{"formula": "tetragonal MgCd₂ZnTe₄", "sg": "I4̄, #82", "xc": "PET-OMAD-S+D3(BJ) (machine-learned potential)", "formation energy per atom [eV/atom]": -0.4}
{"formula": "MoRu", "sg": "P-6m2", "case": "at 7.5 GPa", "xc": "PET-OMat-S (machine-learned potential)", "lowest zone-center optical phonon frequency (negative if imaginary) [cm⁻¹]": 133.6}
{"formula": "tetragonal SnWO₅", "sg": "I4mm, #107", "xc": "CHGNet 0.3.0 (machine-learned potential)", "remark": "without LO-TO splitting", "maximum zone-center phonon frequency (no LO-TO splitting) [cm⁻¹]": 930}
{"formula": "Co3Pd5Ni2", "sg": "P3m1", "case": "at 5 GPa", "xc": "EAM (force field)", "cell volume per atom [Å³ per atom]": 13}
{"formula": "Pt6ZnIn", "sg": "P4/mmm", "xc": "DFT-PBE", "N(E) within ~0.2 eV of EF [states/eV per atom]": 0.854}
{"formula": "rock-salt HfN", "case": "-0.5% biaxial strain in the (001) plane", "experimental value": "unstrained HfN (Fm-3m): volume 11.53 Å³/atom (diffraction)", "xc": "PET-OMat-S (machine-learned potential)", "cell volume per atom [Å³ per atom]": 12}
{"formula": "reidite (ZrSiO₄)", "sg": "I4₁/a, #88", "case": "+0.5% biaxial strain in the (001) plane", "experimental value": "unstrained ZrSiO4 (phase not stated): band gap 6.5 eV", "xc": "HSE06@PBE", "calculated band-gap energy [eV]": 6.3}
{"formula": "monoclinic InVTe₄", "sg": "P2₁/m, #11", "case": "no spin", "xc": "PBE+D3(BJ)", "cell volume per atom [Å³ per atom]": 26}
{"formula": "ZrNbF6", "sg": "Fm-3m", "case": "-1.5% biaxial strain in the (001) plane", "xc": "PW91", "N(E) within ~0.2 eV of EF [states/eV per atom]": 0.948}
{"formula": "cubic Mg₂AuAg", "sg": "Fm3̄m, #225", "case": "+3% biaxial strain in the (111) plane, other dimensions held", "xc": "DFT-PBE", "N(E) within ~0.2 eV of EF [states/eV per atom]": 0.291, "mean carrier speed at the Fermi energy [10⁵ m/s]": 12.22, "average of the two in-plane principal stresses (tension taken as positive) [GPa]": 4.456}
{"formula": "WMoS₃Se", "case": "two-dimensional (2D) nanosheet", "xc": "DFT-r2SCAN", "calculated minimum direct band gap [eV]": 1.916}
{"formula": "monoclinic ZrTi₂O₆", "sg": "C2, #5", "xc": "DFT-PBEsol", "calculated minimum direct band gap [eV]": 3.846}
{"formula": "GeTa2C2Sn", "sg": "P3m1", "case": "-1% biaxial strain in the (0001) plane", "xc": "DFT-PBE", "cell volume per atom [Å³ per atom]": 17}
{"formula": "orthorhombic LiMnRhO₄", "sg": "Imma, #74", "xc": "PET-OMat-S (machine-learned potential)", "cell volume per atom [Å³ per atom]": 11}
{"formula": "rhombohedral AuAg₂NiIn", "sg": "R3m, #160", "xc": "DFT-r2SCAN", "cell volume per atom [Å³ per atom]": 17}
{"formula": "trigonal In₂AlN₃", "sg": "P3m1, #156", "case": "+2% biaxial strain in the (10-10) plane, other dimensions held", "xc": "WC", "remark": "doubtful: the gap is so narrow that the bands may be crossed or inverted", "calculated minimum direct band gap [eV]": 0.129}
{"formula": "orthorhombic Hf₃TiN₂", "sg": "Amm2, #38", "case": "+2.4% uniaxial strain along [001]", "xc": "PET-OMat-S (machine-learned potential)", "cell volume per atom [Å³ per atom]": 15}
{"formula": "orthorhombic ZrO₂", "sg": "Pbcn, #60", "case": "on the lattice of TiO2", "xc": "GLLB-SC", "me* [m0]": 1.63}
{"formula": "orthorhombic Ni₂GeSi", "sg": "Pmn2₁, #31", "case": "+2% uniaxial strain along [100]", "xc": "DFT-PBE", "lattice parameter a [Å]": 3.459, "b-axis length [Å]": 5.292, "lattice constant c [Å]": 5.697, "density ρ [g/cm3]": 6.946, "mean nearest-neighbor separation [Å]": 2.323, "shortest bond length from Ge to its first coordination sphere [Å]": 2.366}
{"formula": "CdZnSeTe", "sg": "P3m1", "xc": "PET-MAD-S 1.6 (machine-learned potential)", "remark": "without LO-TO splitting", "maximum zone-center phonon frequency (no LO-TO splitting) [cm⁻¹]": 201}
{"formula": "monoclinic Na₃Co₃GeO₈", "sg": "P2/m, #10", "xc": "DFT-PBEsol", "remark": "doubtful", "harmonic mean of the directional hole effective masses [m0]": 3.049}
{"formula": "tetragonal NiCu₂Al₃", "sg": "P4/mmm, #123", "xc": "EAM (force field)", "remark": "doubtful: it relaxed to a cell whose proportions differ from the given one's by over 8%", "stiffness matrix element C11 [GPa]": 37.39, "stiffness matrix element C12 [GPa]": 79.10, "stiffness matrix element C13 [GPa]": 81.08, "stiffness matrix element C33 [GPa]": 154.9, "stiffness matrix element C44 [GPa]": 41.13}
{"formula": "orthorhombic Si₃Ge₅", "sg": "Pmm2, #25", "case": "+1.5% biaxial strain in the (100) plane, other dimensions held", "xc": "DFT-r2SCAN", "lowest zone-center optical phonon frequency (negative if imaginary) [cm⁻¹]": 89.19}
{"formula": "WSnHfSe6", "sg": "P3m1", "xc": "LAK", "N(E) within ~0.2 eV of EF [states/eV per atom]": 0.194}